DFT results

Formula; Symmetry; Case; experiment; Theory; Volume per atom [A^3/atom]
Hf2GaBi3; P-4m2; -3% biaxial strain in the (001) plane; -; DFT (PBEsol); 22.5
Hf3S4Se2; P31m, #157; -; -; rev-vdW-DF2; 23.1
GaY2BP4; Pm; -; -; HSE06 hybrid DFT; 19.3
CsMgBiBr6; P312, #149; -; -; DFT (PBEsol); 39.4
AlB2-type NbB2; P6/mmm; -; -; MS2; 9.1
TaSi; Pnma, #62; -; -; HSE06 hybrid DFT; 15.1
TiNbGe2As2; P4mm, #99; -; -; rev-vdW-DF2; 17.2
SnGe6Pb; R3m, #160; -; -; DFT (PBEsol); 26.3
RuSi4P4; P1; -; -; MACE-MPA-0 (machine-learned potential); 16.8
Y2InBiO7; Ama2, #40; -; -; MACE-MPA-0 (machine-learned potential); 13.9
Ti2TaSi3; P2/m, #10; -; -; DFT (PBEsol); 14.5
delta-AuSn; P6_3/mmc, #194; -; volume 22.35 Å³/atom (diffraction); DFT (PBEsol); 22.6
YTlGeI6; P312, #149; -; -; PBE0; 44.7
ordered In0.5Al0.5P0.75As0.25; P-4m2, #115; +3% uniaxial strain along [110]; -; DFT (PBEsol); 23.6
LaIn4AgS8; R3m; -; -; PET-OMAD-S (machine-learned potential); 23.7
SiO2; Ibam; at 6 GPa; SiO2 (P3221) at ambient pressure: volume 12.55 Å³/atom (diffraction); r2SCAN+D3(BJ); 10.8